DFT results

formula	symmetry	method	remark	volume [Å³ per atom]	measured
LaSeS	Cm	N12	-	27.1	-
ordered Ag2HgSi0.5Ge0.5S3Te	#6	r2SCAN	-	24.6	-
CuC2NH2Br	#2	r2SCAN+D3(BJ)	-	13.3	volume 13.89 Å³/atom (120 K, diffraction)
Bi3Hf4Sb5	#42	PBEsol	-	24.5	-
TiCrIrZn	F-43m	MACE-MPA-0 (machine-learned potential)	-	14.2	-
Al2PN	#123	LAK	-	12.4	-
SrPd2GaSn	P4/nmm	r2SCAN	-	21.8	-
TlMoO4	#65	AM05	doubtful: it relaxed to a cell whose proportions differ from the given one's by over 8%	13.6	-